PBE predicts that BiO<sub>2</sub>Rb (C2/c, monoclinic) has an average volume per atom of 22.9 Å³ per atom. PBE gives In<sub>3</sub>N<sub>4</sub>Sc (P-43m, cubic) a calculated density of 5.883 g/cm³, a mean nearest-neighbor separation of 2.141 Å, an a of 5.010 Å and a mean bond length between the In site and its 4 nearest neighbours of 2.189 Å. PBE0 gives zinc-blende InP (F-43m) a calculated energy gap of 1.91 eV. As measured, it has a band gap of 1.35 eV (cubic (-43m)). PBEsol predicts that CdCu<sub>2</sub>O<sub>4</sub>Sn (C2/m, monoclinic) (ε<sub>biax</sub> = -1% in the (001) plane) has an a of 11.68 Å, a lattice constant b of 3.210 Å, a cell length c of 5.929 Å, a calculated density of 6.391 g/cm³, a mean nearest-neighbor separation of 1.911 Å and a perpendicular strain ε<sub>⊥</sub> along the (001) normal of 1.118 %. PBEsol predicts that Mo<sub>6</sub>S<sub>8</sub>Sn Chevrel phase (ε<sub>biax</sub> = +1.6% in the (10-10) plane) (remark: doubtful) has a D(E) averaged from about 0.4 eV below to about 0.4 eV above E<sub>F</sub> of 0.466 states/eV per atom. r2SCAN predicts that Mo<sub>5</sub>W<sub>3</sub> (C2, monoclinic) (ε<sub>biax</sub> = +2.4% in the (001) plane) has a longest center-to-vertex distance in the W coordination polyhedron of 2.804 Å and a perpendicular strain ε<sub>⊥</sub> along the (001) normal of -2.021 %. PBE gives WMn2P12 (C2/c) a maximum atom-resolved spin moment of 0.000 μB. r2SCAN gives open-framework silicon (Si24) (ε<sub>biax</sub> = -2.25% in the (001) plane) a minimum optical phonon frequency ω<sub>min</sub> at the Γ point (imaginary modes negative) of 57.46 cm⁻¹. PBEsol predicts that CdZnHf2O6 (R3) has a minimum optical phonon frequency ω<sub>min</sub> at the Γ point (imaginary modes negative) of 106.0 cm⁻¹, an average electronic part of the relative permittivity of 4.697, a mean long-wavelength refractive index of 2.167 and a birefringence (n<sub>e</sub> − n<sub>o</sub>) of -0.111. PBEsol gives yttrium oxide (Y<sub>2</sub>O<sub>3</sub>) (R-3c, rhombohedral) (lattice parameters set to In<sub>2</sub>O<sub>3</sub> values) a minimum optical phonon frequency ω<sub>min</sub> at the Γ point (imaginary modes negative) of 161.5 cm⁻¹. WC predicts that ZrMoN2 (R-3m) has a calculated energy gap of 0.00 eV. PBE+D3(BJ) gives CdMgO<sub>6</sub>Zn<sub>4</sub> (Cm, monoclinic) (-1.6% [010] uniaxial strain) a calculated minimum direct band gap of 0.708 eV. PET-OMat-S+D3(BJ) (machine-learned potential) predicts that GaIn<sub>3</sub>Se<sub>4</sub> (P3m1, trigonal) (ε<sub>biax</sub> = -3% in the (0001) plane, all other strains zero) (remark: without LO-TO splitting) has a top zone-centre optical mode of 269 cm⁻¹. LDA gives calcium digermanide (CaGe<sub>2</sub>) (P6/mmm, hexagonal) (remark: doubtful: it includes the strain energy of another functional's geometry) an E − E(P63mc) of 109.0 meV atom⁻¹. PBEsol gives GdSi<sub>4</sub>Y (I-4m2, tetragonal) (under +1.12% shear between [001] and [100]) a magnetic moment per atom of 1.13 μ_B/atom. PET-OMat-S (machine-learned potential) gives TiWMoC2 (R3m) a G<sub>Hill</sub> of 117.4 GPa, a VRH-averaged elastic modulus E of 301.3 GPa, a second-order elastic constant C<sub>11</sub> of 400.1 GPa, a second-order elastic constant C<sub>12</sub> of 101.7 GPa, a second-order elastic constant C<sub>13</sub> of 176.7 GPa and a second-order elastic constant C<sub>33</sub> of 384.7 GPa. PET-OMAD-S (machine-learned potential) predicts that GeSi (P6<sub>3</sub>/mmc, hexagonal) has an average volume per atom of 17.6 Å³ per atom. PBEsol predicts that Ba<sub>3</sub>CaOSb<sub>2</sub> (P4/mmm, tetragonal) has an average volume per atom of 39.4 Å³ per atom. revPBE+D3(BJ) predicts that Ga<sub>4</sub>InN<sub>5</sub> (I-4m2, tetragonal) has an average volume per atom of 12.3 Å³ per atom. r2SCAN gives EuB6 (Pm-3m) an average volume per atom of 10.2 Å³ per atom. Experimentally, it has a volume of 10.51 Å³/atom (diffraction). PBEsol gives a sheet of Hf<sub>2</sub>S<sub>3</sub>Se<sub>3</sub>Sn a directionally averaged hole effective mass (harmonic mean) of 0.230 m0. PBE gives Ru5Rh (P-3m1) (+2.4% biaxial strain in the (0001) plane) a perpendicular strain ε<sub>⊥</sub> along the (0001) normal of -1.377 %. PBE gives a sheet of AsCrS<sub>4</sub> (under an in-plane biaxial strain of +1.5%) (remark: not the ground state) a maximum atom-resolved spin moment of 3.158 μB. PBE gives Mn3Co3Al2N2 (Pmmm) a D(E) averaged from about 0.2 eV below to about 0.2 eV above E<sub>F</sub> of 0.778 states/eV per atom, an electron spin polarization in an energy window around E<sub>F</sub> of -2.56 % and a maximum atom-resolved spin moment of 0.927 μB. SevenNet-0 (machine-learned potential) predicts that Rb2LiFeF6 (P-3m1) has an average volume per atom of 16.4 Å³ per atom. Experiment gives Rb2LiFeF6 (R-3m) a volume of 14.37 Å³/atom (diffraction). rigid-ion Morse (force field) predicts that Mg<sub>2</sub>O<sub>3</sub>Zn (P-3m1, trigonal) (-1% [0001] uniaxial strain) (remark: without LO-TO splitting) has a top zone-centre optical mode of 719 cm⁻¹. WC predicts that O<sub>6</sub>Sr<sub>2</sub>TiZr (P4/mmm, tetragonal) has a calculated energy gap of 2.37 eV. PBEsol predicts that Li2VNbO6 (R-3) has an E<sub>form</sub> of -2.42 eV atom⁻¹. r2SCAN gives D022 NbPd<sub>3</sub> (I4/mmm, tetragonal) an average volume per atom of 15.3 Å³ per atom. Experiment gives it a volume of 14.90 Å³/atom (diffraction). PBE predicts that C<sub>2</sub>GeSi<sub>3</sub> (Imm2, orthorhombic) (ε<sub>biax</sub> = -1% in the (001) plane) has a D(E) averaged from about 0.2 eV below to about 0.2 eV above E<sub>F</sub> of 0.136 states/eV per atom and an average in-plane stress (tensile positive) of -1.954 GPa. TPSS gives hcp lanthanum a D(E) averaged from about 0.2 eV below to about 0.2 eV above E<sub>F</sub> of 1.940 states/eV per atom and an average electron speed at the Fermi level of 3.470 10⁵ m/s. PBE+D3(BJ) predicts that Mg<sub>4</sub>SSe<sub>2</sub>Te (Amm2, orthorhombic) (remark: doubtful: it includes the strain energy of another functional's geometry) has an E<sub>form</sub> of -1.16 eV atom⁻¹.